First-principles data

Compound & Space group & observed & Functional & Remark & Enthalpy of formation [eV per atom] \\
\hline
InSnCrF₆ & #143 & - & rVV10 & - & -2.44 \\
SrAg₂GaGe & #107 & - & r2SCAN meta-GGA & - & -0.36 \\
LiYPtSn & #216 & - & r2SCAN meta-GGA & - & -1.01 \\
SbGaSO₆ & #149 & - & r2SCAN meta-GGA & - & -1.20 \\
Sc₂InYN₄ & #166 & - & GGA-PBEsol & - & -1.44 \\
Hg₂Mg₃ZnS₆ & #8 & - & HSE06 hybrid DFT & - & -1.02 \\
ordered CsPbI₂.₅Br₀.₅ & #38 & - & BEEF-vdW & - & -1.30 \\
Au₂CdSnS₃Se & #8 & - & optB86b-vdW & doubtful: it includes the strain energy of another functional's geometry & -0.25 \\
RbNaHgF₆ & #149 & - & GGA-PBEsol & - & -1.75 \\
LaRu₂B₂ & #139 & - & rMS-RPBEl & - & -0.44 \\
Na₄SiCN₄ & #12 & - & GGA-PBEsol & - & -0.29 \\
Po3TeCl4 & Cm & - & r²SCAN+D3(BJ)-ATM & - & -0.54 \\
Ag₂SnSe₃ & #44 & - & r2SCAN meta-GGA & - & -0.28 \\
CaPdCuGa₂ & #119 & - & HSE06 hybrid DFT & doubtful: it includes the strain energy of another functional's geometry & -0.55 \\
Fe₃GaSi₂ & #191 & - & MACE-MPA-0 (machine-learned potential) & - & -0.28 \\
Ca₃N₂ (calcium nitride) & #12 & Ca3N2 (Ia-3): formation enthalpy -0.911 eV per atom (by oxide melt drop solution calorimetry) & PET-MAD-S 1.6 (machine-learned potential) & - & -0.93 \\
AgTlGeH₆ & #149 & - & AM05 & - & 0.42 \\
ordered GaSe₁.₇₅S₀.₂₅ & #1 & - & MS0 & doubtful: it includes the strain energy of another functional's geometry & -0.43 \\
Ba2SrIn2As4 & C2/m & - & r2SCAN meta-GGA & - & -1.06 \\
LaAuOSe & P4/nmm & - & DFT-LDA & - & -2.02 \\
V2SSe2Te & P3m1 & - & r2SCAN meta-GGA & doubtful: it includes the strain energy of another functional's geometry & -0.78 \\
Sn6AsP5 & Cm & - & PET-OMat-S (machine-learned potential) & doubtful: it includes the strain energy of another functional's geometry & 0.02 \\
La₂AgAu & #38 & - & GGA-PBEsol & - & -0.51 \\
ordered Hf₀.₅Zr₀.₅Ta₀.₅Nb₀.₅Ge & #15 & - & r2SCAN meta-GGA & - & -0.71 \\
ordered MgZn₀.₂₅Cd₀.₇₅Al & #215 & - & GGA-PBEsol & - & 0.08 \\
ordered Hg₀.₅Cd₀.₅Se & #156 & - & r2SCAN meta-GGA & - & -0.50 \\
Na₂Mg₂Si₂O₇ & #162 & - & r2SCAN meta-GGA & - & -2.80 \\
MgCd₂ZnS₃O & #6 & - & rMS-RPBEl & doubtful: it includes the strain energy of another functional's geometry & -0.89 \\
Pb₂Zn₃STe₄ & #160 & - & optB88-vdW & - & -0.35 \\
Zr₂CrFe₃ & #166 & - & PET-OMat-S (machine-learned potential) & not the ground state & -0.19 \\
HfTiC2 & P4/mmm & - & PET-OMAD-S (machine-learned potential) & - & -0.90 \\
RuCu3Al2 & Cmmm & - & r2SCAN meta-GGA & - & -0.24 \\